PbMnVO₅ (Pbam), temperature: 300 | Boltzmann equation in r2SCAN (remark: without scattering by spins) | average lattice thermal conductivity at 300 K from the Boltzmann transport equation with r2SCAN: 1.99 W/(m·K) | worst-direction phonon thermal conductivity kph at 300 K (Boltzmann transport, r2SCAN): 1.66 W/(m·K) | lattice thermal conductivity anisotropy ratio κ_max/κ_min at 300 K (BTE, r2SCAN): 1.40
potassium tantalum oxide (KTaO₃) (Pm3̄m), temperature: 300, grain: 20 | Boltzmann equation in r2SCAN | average lattice thermal conductivity at 300 K from the Boltzmann transport equation with r2SCAN: 9.92 W/(m·K) | worst-direction phonon thermal conductivity kph at 300 K (Boltzmann transport, r2SCAN): 9.92 W/(m·K) | lattice thermal conductivity anisotropy ratio κ_max/κ_min at 300 K (BTE, r2SCAN): 1.00 | average relative linewidth ⟨Γ/ω⟩ at 300 K from the r2SCAN phonon Boltzmann equation: 2.42 % | coherence fraction κC/(κP + κC) at 300 K from r2SCAN BTE calculations: 6.67 % | average lattice thermal conductivity at 300 K for a grain size of 20 nm (r2SCAN): 7.4 W/(m·K) [measured: thermal conductivity = 13.1 W/(m K) (300 K)]